Computed values

Q: What does MACE-MPA-0 (machine-learned potential) give for Ni5CuAl4 in P4/mmm?
A: The volume is 11.9 Å³/atom.

Q: What does EAM (force field) give for Ta3Co2Cu3 in P-62m?
A: The volume is 14.2 Å³/atom.

Q: What does PBEsol give for Ag3NbSeTe3 in Ima2?
A: The volume is 30.3 Å³/atom.

Q: What does vdW-DF-cx give for cesium niobate in R3m?
A: The volume is 15.0 Å³/atom.
When CsNbO3 (P21/c) is measured, the volume is 18.67 Å³/atom (diffraction).

Q: What does optPBE-vdW give for NbPd7 in Fm-3m (under an applied pressure of 3 GPa)?
A: The volume is 15.4 Å³/atom.

Task: estimate the r²SCAN+D3(BJ) result for HI3 in P2_1/m (under an applied pressure of 1.5 GPa).
Answer: volume 32.7 Å³/atom

Task: estimate the PBEsol result for Al2TeO6 in P-31m.
Answer: volume 9.3 Å³/atom

Task: estimate the PET-OMat-S (machine-learned potential) result for UPd2Ga3 in P6/mmm (remark: not the ground state).
Answer: volume 17.8 Å³/atom

Q: What does PET-OMat-S (machine-learned potential) give for CoV in Pm-3m?
A: The volume is 12.2 Å³/atom.

Q: What does PBEsol give for ordered Mg0.2Zn0.8S0.2Se0.8 in R3m?
A: The volume is 22.3 Å³/atom.

Q: What does MACE-MPA-0 (machine-learned potential) give for B19 Mg0.5Cd0.5?
A: The volume is 21.5 Å³/atom.
In experiments on MgCd (Pmma), the volume is 21.31 Å³/atom (diffraction).

Task: estimate the PBEsol result for Pt4Ag2InGa in P4/mmm.
Answer: volume 15.8 Å³/atom

Q: What does PET-OMat-S (machine-learned potential) give for ordered In0.125Ga0.625Al0.25P0.25As0.75 in Fmm2 ((001) plane strained biaxially by -3%)?
A: The volume is 22.9 Å³/atom.

Task: estimate the HSE06 result for Ge9C in I-4.
Answer: volume 20.2 Å³/atom

Task: estimate the MACE-MPA-0+D3(BJ) (machine-learned potential) result for C10H10Br4 in P2_1/c (under an applied pressure of 6 GPa).
Answer: volume 10.7 Å³/atom
In experiments on C10H10Br4 (P21/c) at ambient pressure, the volume is 12.87 Å³/atom (298 K, diffraction).

Task: estimate the vdW-DF2 result for HfPdAg in I4mm ([110] axis strained uniaxially by -1%).
Answer: volume 19.3 Å³/atom

Task: estimate the EAM (force field) result for AuAg in P2_1/m.
Answer: volume 16.9 Å³/atom

Task: estimate the CHGNet 0.3.0 (machine-learned potential) result for Na2AuCoO4 in Pm ((100) plane strained biaxially by -1%).
Answer: volume 14.4 Å³/atom

Q: What does MACE-MPA-0 (machine-learned potential) give for ordered PbSnSe0.25Te1.75 in R3m?
A: The volume is 33.4 Å³/atom.

Q: What does LAK give for YPb3 in Pm-3m?
A: The volume is 31.2 Å³/atom.
In experiments on it, the volume is 27.89 Å³/atom (diffraction).

Task: estimate the LDA result for CaPbCl4 in C2/m.
Answer: volume 26.8 Å³/atom

Task: estimate the vdW-DF-C09 result for Zr5Al2C3 in R-3m.
Answer: volume 16.3 Å³/atom

Q: What does LDA+U give for SrAgO2 in P4/mmm?
A: The volume is 14.0 Å³/atom.

Task: estimate the SevenNet-0 (machine-learned potential) result for γ′-trinickel aluminide.
Answer: volume 11.2 Å³/atom